First-principles data

The (001) surface of tetragonal YNbO4 in I41/a (10.9 Å film) was studied in HSE12, where its calculated bandgap equals 5.85 eV. When bulk YNbO4 (monoclinic fergusonite, C2/c) is measured, the band gap is 4.56 eV (powder, 300 K, diffuse reflectance).
NaNbO3 in R3c, rhombohedral was studied in evGW0@r2SCAN, where its calculated bandgap equals 4.68 eV. Measurements on NaNbO3 (Pbcm) find a band gap of 3.4 eV (approximate typical value).
Ba3HgMg3N3Sr3Zn2 in Pmmm, orthorhombic was studied in HSE06, where its calculated bandgap equals 0.00 eV.
Within PBEsol, the AlN3Sc2(100) surface in P21/m, monoclinic (film thickness 16.0 Å) is found to have a calculated bandgap of 0.00 eV.
Within HSE06, a film with its surfaces parallel to the (11-20) planes of AlB2 (thickness ≈ 8 Å, Cd substituted for the outermost Al) is found to have a calculated bandgap of 0.00 eV.
The (010) surface of Pb4SnSe2Te3 in Cm (6.7 Å film) was studied in HSEsol, where its calculated bandgap equals 0.95 eV.
Within HSE06, a film with its surfaces parallel to the (110) planes of Ga2Y3Zn (thickness ≈ 10 Å, Al substituted for the outermost Ga) is found to have a calculated bandgap of 0.00 eV.
The (100) surface of Ti2In5 in P4/mbm (9.9 Å film) was studied in r2SCAN, where its calculated bandgap equals 0.00 eV. In the lab, bulk Ti2In5 (P4/mbm) shows a band gap of 0 eV (metallic, no gap).
Hf4GaSnN2 in P-6m2 was studied in r2SCAN+SOC, where its calculated bandgap equals 0.00 eV.
Within HSE06, the CoFe3(100) surface in P4/nmm, tetragonal (film thickness 5.6 Å) is found to have a calculated bandgap of 0.00 eV.
Within r2SCAN, GeSi5 in Pmn21, orthorhombic is found to have a calculated bandgap of 0.72 eV.
the BGa4P4Sb(11-20) surface in R3m, rhombohedral (film thickness 3.8 Å) was studied in HSE06, where its calculated bandgap equals 2.00 eV.
Within HSE06, the C2GeSi3(100) surface in Pmn21, orthorhombic (film thickness 7.8 Å) is found to have a calculated bandgap of 0.71 eV.
Within HSE06, a film with its surfaces parallel to the (100) planes of Ba2Bi2In3 (around 12 Å in thickness, indices relative to the ordered structure's axes, outermost Bi exchanged for Pb) is found to have a calculated bandgap of 0.00 eV.
the AlNZr2(11-20) surface in R-3m, rhombohedral (film thickness 6.4 Å) was studied in HSE06, where its calculated bandgap equals 0.00 eV.
Ga4AlBN4Bi2 in Cm was studied in HISS, where its calculated bandgap equals 0.00 eV.
the Co4Ni8Pt(100) surface in C2/m, monoclinic (film thickness 3.9 Å) was studied in HSE12s, where its calculated bandgap equals 0.00 eV.
The (11-20) surface of Nb2WMoC4 in P3m1 (5.9 Å film) was studied in HISS, where its calculated bandgap equals 0.00 eV.
the Bi2S3(0001) surface in R-3c, rhombohedral (film thickness 6.2 Å) was studied in LDA, where its calculated bandgap equals 1.07 eV. Experiment gives bulk Bi2S3 (Pnma) a band gap of 1.3 eV (direct).
Within r2SCAN, the Al5CoCu2Ni2(110) surface in P4mm, tetragonal (film thickness 4.1 Å) is found to have a calculated bandgap of 0.00 eV.
Within LDA, the Cu2InRh(100) surface in I-4m2, tetragonal (film thickness 7.8 Å) is found to have a calculated bandgap of 0.00 eV.
Within HISS, a film with its surfaces parallel to the (001) planes of C5NbTa4 (thickness ≈ 9 Å, Ti substituted for the outermost Ta) is found to have a calculated bandgap of 0.00 eV.
The (110) surface of RbKNaSb in F-43m (5.8 Å film) was studied in MS2, where its calculated bandgap equals 0.33 eV.
Within HISS, Cd2P4SiSn in I-4, tetragonal is found to have a calculated bandgap of 2.39 eV.
the CMoNbRu(11-20) surface in P-6m2, hexagonal (film thickness 6.0 Å) was studied in vdW-DF3-opt1, where its calculated bandgap equals 0.00 eV.
Within HSE12s+SOC, the (11-20) surface of LaCu2InO4 in P-3m1 (3.6 Å film) is found to have a calculated bandgap of 2.59 eV.
Within r2SCAN, the CN3Nb2Ti2(110) surface in P4mm, tetragonal (film thickness 6.5 Å) is found to have a calculated bandgap of 0.00 eV.
Within HSE06, the GeLa4Sb(100) surface in P21/m, monoclinic (film thickness 12.2 Å) is found to have a calculated bandgap of 0.00 eV.
MgS4Ta2 in Pnnm, orthorhombic was studied in revPBE0, where its calculated bandgap equals 1.61 eV.
Within PBEsol, As2Be2GeP2Si in P1, triclinic is found to have a calculated bandgap of 0.56 eV.
BeCs4P2 in R-3m, rhombohedral was studied in HLE16, where its calculated bandgap equals 2.25 eV.
Within PBEsol, the Au2Cu5Pd4(100) surface in C2/m, monoclinic (film thickness 6.4 Å) is found to have a calculated bandgap of 0.00 eV.